First-principles data

Task: estimate the MACE-MPA-0 (machine-learned potential) result for scheelite-type NaO4I in I41/a.
Answer: E_form -0.84 eV per atom
As measured, it has a formation enthalpy of -429.3 kJ/mol (298.15 K).

Task: estimate the PET-OMAD-S (machine-learned potential) result for MgHgS2 in P-4m2.
Answer: E_form -0.80 eV per atom

Q: What does GGA-PBE give for Al2 Ir1 Rh1 in P4/mmm?
A: The E_form is -1.00 eV per atom.

Q: What does r²SCAN give for HfTaCN in P3m1?
A: The E_form is -1.21 eV per atom.

Q: What does DFT-LDA give for rock salt ZnTe in Fm3̄m?
A: The E_form is -0.17 eV per atom.
Experiment gives ZnTe (zincblende, F-43m) a formation enthalpy of -119.2 kJ/mol (298 K).

Q: What does GGA-PBE give for YAlN2 in P3m1 (remark: doubtful: it includes the strain energy of another functional's geometry)?
A: The E_form is -1.22 eV per atom.

Q: What does PET-OMat-S (machine-learned potential) give for ZrV2C3 in I4/mmm?
A: The E_form is -0.47 eV per atom.

Q: What does r2SCAN+D3(BJ) give for C2 K2 O6 Sr1 in R3̄m (remark: doubtful: it includes the strain energy of another functional's geometry)?
A: The E_form is -2.19 eV per atom.

Task: estimate the GGA-PBEsol result for As2 Sr2 Zn1 in I4/mmm.
Answer: E_form -0.82 eV per atom

Q: What does PET-OMat-S (machine-learned potential) give for Nb1 W3 in Pm3̄m?
A: The E_form is 0.48 eV per atom.

Task: estimate the SCAN result for Al1 Ga1 N3 Sc1 in I4mm.
Answer: E_form -1.21 eV per atom

Task: estimate the RPBE+D3 result for Mg1 P1 Sn1 in P4/nmm.
Answer: E_form -0.33 eV per atom

Task: estimate the PET-OMAD-S (machine-learned potential) result for S1 Sn3 Te2 in P3̄m1.
Answer: E_form -0.34 eV per atom

Q: What does GGA-PBE give for B2 RuGa (remark: doubtful: it includes the strain energy of another functional's geometry)?
A: The E_form is -0.22 eV per atom.
In the lab, it shows a formation enthalpy of -70.8 kJ/mol (give or take 0.024, by direct synthesis calorimetry).

Task: estimate the SevenNet-l3i5 (machine-learned potential) result for Al2 C2 Ti1 W3 in P3m1.
Answer: E_form -0.26 eV per atom

Q: What does revPBE give for C1 Mo1 W1 in I4₁md (remark: doubtful: it includes the strain energy of another functional's geometry)?
A: The E_form is -0.05 eV per atom.